Simulation summary

r2SCAN+SOC gives PtRh2Cd (Cmmm) an electronic density of states near the Fermi level (within about 0.2 eV) of 0.951 states/eV per atom and a mean carrier speed at the Fermi energy of 4.021 10⁵ m/s.

PET-OMat-S (machine-learned potential) predicts that RbMgSbI6 (P312) has an E_form of -0.98 eV atom⁻¹.

LDA gives Cu5Sn (F-43m) an electronic density of states near the Fermi level (within about 0.2 eV) of 0.391 states/eV per atom.

PBEsol predicts that CsGaBr3 (P-1) has an E_form of -1.38 eV atom⁻¹.

LDA gives Zr2Ge (I4/mcm) an electronic density of states near the Fermi level (within about 0.2 eV) of 0.509 states/eV per atom.

PET-OMat-S (machine-learned potential) gives ordered CuAl0.5Ga0.5Te2 (I-4) a softest optical mode frequency at q = 0 (negative if unstable) of 52.76 1/cm.

r2SCAN+SOC predicts that Li2HfZn2In (I4/mmm) has a V/N of 16.7 Å^3/atom.

PET-OMAD-S (machine-learned potential) predicts that KLiCdTe2 (I-4m2) (remark: without LO-TO splitting) has a highest-frequency Γ mode without LO–TO splitting of 284 1/cm.

r2SCAN gives LaTeF (R-3m) (remark: without LO-TO splitting) a highest-frequency Γ mode without LO–TO splitting of 352 1/cm.

PBEsol predicts that HfRu4VN6 (P3m1) has a V/N of 9.8 Å^3/atom.

PBEsol gives Pd4SnBi (F-43m) (in the Ag4SnBi lattice) an electronic density of states near the Fermi level (within about 0.2 eV) of 1.160 states/eV per atom.

PBEsol gives AgCuF6 (R-3) ((11-20) in-plane biaxial strain of +2.4%) a largest atomic spin magnetic moment of 0.570 Bohr magnetons and a mean in-plane stress σ_∥ (positive = tensile) of 1.903 GPa.

r2SCAN gives CrGe2 (P6222) (in the CrSi2 lattice) a softest optical mode frequency at q = 0 (negative if unstable) of 152.1 1/cm.

SG4 gives ordered In0.5Ga0.5As0.75Sb0.25 (P3m1) (remark: without LO-TO splitting) a highest-frequency Γ mode without LO–TO splitting of 246 1/cm.

PBEsol predicts that TiCu4Al3 (P4/mmm) has a single-crystal elastic constant C33 of 173.3 GPa, a single-crystal elastic constant C44 of 90.50 GPa, a VRH Poisson's ratio of 0.307, a polycrystalline longitudinal elastic wave velocity v_l of 6.012 km/s, an isotropic aggregate V_S of 3.171 km/s and a Debye characteristic temperature from elastic data of 447.7 K.

r2SCAN predicts that V4CN3 (Pmm2) (in the Ta4CN3 lattice) (remark: doubtful) has an electron-phonon mass enhancement parameter λ of 0.966 and a mean free path of electrons at 300 K of 0.921 nm.

PBEsol gives ordered Mg0.5Cd0.25Zn0.25O (I-42m) ((001) in-plane biaxial strain of +0.8%) a V/N of 12.8 Å^3/atom.

PBEsol gives Pb5Au2O8 (I4/mmm) an E_form of -0.75 eV atom⁻¹.

MACE-MPA-0+D3(BJ) (machine-learned potential) gives ordered KCaP0.5As0.5 (P4mm) a compression modulus of 29 GPa.

PET-OMat-S (machine-learned potential) gives TiZn6Rh (Fm-3m) a V/N of 14.6 Å^3/atom.

GFN1-xTB (tight binding) predicts that ordered InAs0.8Sb0.2 (R3m) (uniaxial [11-20] strain of +0.75%) has an elastic strain energy of 0.016 meV per atom and a σ_uniaxial (tensile > 0) of 0.145 GPa.

optB86b-vdW predicts that ordered ZrW0.5Mo1.5N3 (P312) has an electronic density of states near the Fermi level (within about 0.4 eV) of 0.338 states/eV per atom.

PBEsol gives Al3AsSb2 (P-4m2) an electron band mass of 0.15 m₀.

PBEsol gives ordered SnS0.25Se0.5Te0.25 (R3m) (remark: doubtful: the gap is so narrow that the bands may be inverted) an electron band mass of 0.12 m₀.

In the lab, VTe2 (C2/m) shows a volume of 24.47 Å³/atom (diffraction). rVV10 gives 2H-VTe2 a V/N of 26.4 Å^3/atom.

Measurements on MgV2O4 (Fd-3m) find an ordered moment of 0.47 μB (for V, the component along c, at a low temperature, by neutron diffraction, on a single crystal). optB88-vdW gives spinel MgV2O4 ((001) in-plane biaxial strain of +2%) (remark: not the ground state) an electronic density of states near the Fermi level (within about 0.4 eV) of 0.594 states/eV per atom, a spin polarization near the Fermi level of 81.67 % and a largest atomic spin magnetic moment of 1.770 Bohr magnetons.

r2SCAN gives Na2CdSiSe4 (I-42m) (remark: without LO-TO splitting) a highest-frequency Γ mode without LO–TO splitting of 406 1/cm.

r2SCAN predicts that ordered Mg0.25Zn0.75Se (P-4m2) (in the MgZn3S4 lattice) (remark: without LO-TO splitting) has a highest-frequency Γ mode without LO–TO splitting of 399 1/cm.

LDA (VWN) gives Co2AgGa2 (P-3m1) an electronic density of states near the Fermi level (within about 0.2 eV) of 0.866 states/eV per atom and a largest atomic spin magnetic moment of 0.000 Bohr magnetons.

HSE06 gives Y2PtAl3 (R-3m) a calculated E_gap of 0.00 eV.

HSE06 gives Ta3W2Ti (P4/mmm) a calculated E_gap of 0.00 eV.

PET-OMat-S (machine-learned potential) predicts that Mn3Ru (Pm-3m) has a V/N of 12.2 Å^3/atom.